Calculations on CrB-type TaB (+0.8% equibiaxial strain in (001)) with r²SCAN yield a lowest optical phonon at the zone centre (negative if imaginary) of 163.4 cm⁻¹. With MACE-MPA-0 (machine-learned potential), we obtain for tetragonal WMoVCrC2 (#99) (using the NbMoVCrC2 cell parameters) a lowest optical phonon at the zone centre (negative if imaginary) of 88.00 cm⁻¹. Calculations on orthorhombic CdHg3S3Te (#31) with GGA-PBEsol yield a lowest optical phonon at the zone centre (negative if imaginary) of 20.74 cm⁻¹. With r2SCAN+D3(BJ), we obtain for chalcopyrite CuBSe2 (#122) (+1.5% equibiaxial strain in (001)) a lowest optical phonon at the zone centre (negative if imaginary) of 74.79 cm⁻¹, a mean electronic relative permittivity of 8.783 and a long-wavelength refractive index (mean over directions) of 2.964. With PET-MAD-S 1.6+D3(BJ) (machine-learned potential), we obtain for B2ClBr5 (Pm) (at 8 GPa) a lowest optical phonon at the zone centre (negative if imaginary) of 67.64 cm⁻¹. With vdW-DF2, we obtain for orthorhombic SrPdH4 (#71) (sheared by +4.5% between the [001] and [100] axes) a lowest optical phonon at the zone centre (negative if imaginary) of 90.52 cm⁻¹. Calculations on chalcopyrite AgAlTe2 (+1.6% (110) biaxial strain, out-of-plane dimension fixed) with GGA-PBEsol yield a lowest optical phonon at the zone centre (negative if imaginary) of 35.41 cm⁻¹. Calculations on tetragonal K2TiBr4Cl2 (#139) with PET-OMat-S (machine-learned potential) yield a lowest optical phonon at the zone centre (negative if imaginary) of -32.05 cm⁻¹. Calculations on anatase (TiO2) (+1% equibiaxial strain in (100)) with r²SCAN yield a lowest optical phonon at the zone centre (negative if imaginary) of 132.9 cm⁻¹, a mean lattice thermal conductivity at 300 K of 10.46 W/(m K), a lattice thermal conductivity across the c axis at 300 K of 12.43 W/(m K), a lattice thermal conductivity along the c axis at 300 K of 6.509 W/(m K) and a mean lattice thermal conductivity at 300 K with a single isotope of each element of 10.49 W/(m K). As measured, TiO2 (I41/amd) has a thermal conductivity of 13.9 W/(m K) (film, 345 nm, in the basal plane, 295 K, beam-offset time-domain thermoreflectance) and a thermal conductivity of 4.3 W/(m K) (film, 345 nm, along c, 295 K, time-domain thermoreflectance). As measured, TiO2 (anatase, I41/amd) has a thermal conductivity of 5.7 W/(m K) (300 nm polycrystalline sputtered film, through-thickness, electrical conductivity below 3 S/m, pulsed light heating thermoreflectance). Calculations on rutile GeO2 (#136) (sheared by +1.5% between the [001] and [110] axes) with r2SCAN+D3(BJ) yield a lowest optical phonon at the zone centre (negative if imaginary) of 163.9 cm⁻¹, a mean electronic relative permittivity of 3.985 and a long-wavelength refractive index (mean over directions) of 1.996. In the lab, unstrained GeO2 (P42/mnm) shows an electronic permittivity of 4.4 (along c). In the lab, unstrained GeO2 (crystalline, 6-coordinated Ge, P42/mnm) shows a refractive index of 2.016 (at 589 nm, mean over crystal directions if anisotropic). With r²SCAN, we obtain for cubic TiRhCuGa (#216) a lowest optical phonon at the zone centre (negative if imaginary) of 114.3 cm⁻¹. With PET-OMAD-S (machine-learned potential), we obtain for trigonal In3BP3Sb (#156) (using the Ga3BP3Sb cell parameters) a lowest optical phonon at the zone centre (negative if imaginary) of -52.87 cm⁻¹. Calculations on tetragonal CaAuZn2Pb (#107) with r²SCAN yield a lowest optical phonon at the zone centre (negative if imaginary) of 42.79 cm⁻¹. With HSE, we obtain for orthorhombic LaAlTa2O8 (#44) a lowest optical phonon at the zone centre (negative if imaginary) of 40.94 cm⁻¹. Calculations on trigonal CaMn2Bi2 (#164) with r²SCAN (remark: not the ground state) yield a lowest optical phonon at the zone centre (negative if imaginary) of 49.69 cm⁻¹. Calculations on trigonal Zr2N2Se (#164) with GGA-PBEsol yield a lowest optical phonon at the zone centre (negative if imaginary) of 128.9 cm⁻¹, a mean lattice thermal conductivity at 300 K of 15.87 W/(m K), a lattice thermal conductivity across the c axis at 300 K of 18.46 W/(m K), a lattice thermal conductivity along the c axis at 300 K of 10.67 W/(m K) and a mean lattice thermal conductivity at 300 K with a single isotope of each element of 17.32 W/(m K). With PET-OMat-S (machine-learned potential), we obtain for rhombohedral CsInC2S6 (#148) a lowest optical phonon at the zone centre (negative if imaginary) of 27.71 cm⁻¹. Calculations on rhombohedral NaZnTeH (#166) with r2SCAN+D4 yield a lowest optical phonon at the zone centre (negative if imaginary) of 42.40 cm⁻¹, a mean electronic relative permittivity of 5.394, a long-wavelength refractive index (mean over directions) of 2.322 and a birefringence (extraordinary less ordinary index) of -0.393. Calculations on rhombohedral Pb3GeSi6 (#160) with r²SCAN yield a lowest optical phonon at the zone centre (negative if imaginary) of 29.69 cm⁻¹. Calculations on Pb3CdSnS5 (R3m) with HSE yield a lowest optical phonon at the zone centre (negative if imaginary) of 24.75 cm⁻¹. Calculations on cubic K2BiIO6 (#225) with LDA yield a lowest optical phonon at the zone centre (negative if imaginary) of -119.9 cm⁻¹. Calculations on tetragonal ZrNbN2 (#123) (sheared by +3.38% between the [110] and [001] axes) with optB88-vdW yield a lowest optical phonon at the zone centre (negative if imaginary) of 151.6 cm⁻¹. With GGA-PBEsol, we obtain for YAu (Cmcm) (on the lattice of YPd) a lowest optical phonon at the zone centre (negative if imaginary) of 77.05 cm⁻¹. Calculations on rhombohedral BaRhAg2 (#160) with GGA-PBEsol yield a lowest optical phonon at the zone centre (negative if imaginary) of 44.53 cm⁻¹, a resistivity from phonons at 300 K (in the basal plane) of 9.381 μΩ cm, a resistivity from phonons at 300 K (along c) of 53.83 μΩ cm, an electron-phonon coupling constant λ of 0.196 and an electrons' mean free path at 300 K of 12.98 nm. Calculations on triclinic KB3S5 (#1) (+2.4% uniaxial deformation along [010]) with r²SCAN yield a lowest optical phonon at the zone centre (negative if imaginary) of 69.15 cm⁻¹. With HSE, we obtain for TaRuFe4 (F-43m) (remark: doubtful) a lowest optical phonon at the zone centre (negative if imaginary) of 147.7 cm⁻¹. Calculations on tetragonal AuFeI4 (#82) with GGA-PBEsol (remark: not the ground state) yield a lowest optical phonon at the zone centre (negative if imaginary) of 26.89 cm⁻¹. Calculations on orthorhombic TiAg (#51) (+1.2% equibiaxial strain in (010)) with r²SCAN yield a lowest optical phonon at the zone centre (negative if imaginary) of 85.48 cm⁻¹. With GGA-PBEsol, we obtain for HfPdAgAl (F-43m) a lowest optical phonon at the zone centre (negative if imaginary) of 99.65 cm⁻¹. Calculations on orthorhombic Hg2CdTe3 (#44) with r²SCAN yield a lowest optical phonon at the zone centre (negative if imaginary) of 20.60 cm⁻¹, a mean lattice thermal conductivity at 300 K of 1.000 W/(m K) and a mean lattice thermal conductivity at 300 K with a single isotope of each element of 1.002 W/(m K). Calculations on orthorhombic ordered HgSe0.2Te0.8 (#44) with r²SCAN yield a lowest optical phonon at the zone centre (negative if imaginary) of 15.49 cm⁻¹. With r²SCAN, we obtain for FePdPt2 (P4/mmm) (+1.5% uniaxial strain along [110], other dimensions held) a lowest optical phonon at the zone centre (negative if imaginary) of 100.9 cm⁻¹.